DFT results

At the hybrid DFT (HSE06) level, ordered In0.4Ga0.2Al0.4P [I-4m2] (+2.25% shear strain between [110] and [001]) shows a calculated band gap of 2.15 eV. At the LDA (VWN) level, Ru2Ni3 [C2/m] shows a net magnetic moment of 0.16 μB per atom. At the DFT (r2SCAN) level, NaCaAt3 [P6_3/mmc] (at 3 GPa) (remark: without LO-TO splitting) shows a highest zone-center phonon frequency of 274 cm⁻¹. At the hybrid DFT (HSE06) level, AgCuAl2 [Pmm2] (on the lattice of AgCuZn2) shows a calculated band gap of 0.00 eV. According to hybrid DFT (HSE06), ordered Cd0.5Hg0.5Se0.5Te0.5 [Pm] (+1.6% uniaxial strain along [001]) has a volume of 32.4 Å³ per atom. According to DFT-PBEsol, BaZnBO3F [P-6] (+3% biaxial strain in the (11-20) plane) (remark: without LO-TO splitting) has a highest zone-center phonon frequency of 1227 cm⁻¹. According to r2SCAN+D3(BJ), InGaS2Se [Cmc21] (-2.25% uniaxial strain along [010], other dimensions held) has a mean distance to the nearest neighbour of 2.349 Å, a shortest distance from S to its first shell of neighbours of 2.228 Å and a longest distance from S to its first shell of neighbours of 2.705 Å. At the DFT-PBEsol level, Sc2Se3 [Pnma] shows a bulk modulus of 78 GPa. According to DFT (r2SCAN), ordered In0.6Al0.4As0.6Sb0.4 [R3m] (+3% biaxial strain in the (10-10) plane) has an energy relative to the unstrained cell of 16.54 meV/atom and a mean in-plane stress, positive in tension of 2.993 GPa. According to DFT (r2SCAN), Zr4NiCu [Cmmm] has a formation energy of -0.18 eV per atom. At the DFT-PBEsol level, PdZrF6 [R-3] shows a lattice constant a of 5.801 Å, a lattice constant c of 14.37 Å, a density of 3.708 g/cm³ and a mean distance to the nearest neighbour of 2.023 Å. At the HISS level, antiperovskite Sc3InN [Pm-3m] shows a volume of 17.5 Å³ per atom. When it is measured, the volume is 17.60 Å³/atom (diffraction). According to optB88-vdW, IrNiSi2 [Pmn2_1] has a calculated band gap of 0.00 eV. According to hybrid DFT (HSE06), Li2AlBS4 [I-4] has a volume of 17.3 Å³ per atom. At the DFT-PBEsol level, ordered AlP0.5Sb0.5 [R3m] shows a volume of 24.7 Å³ per atom. At the optB88-vdW level, CaPtGeSi2 [I4mm] shows a calculated band gap of 0.00 eV.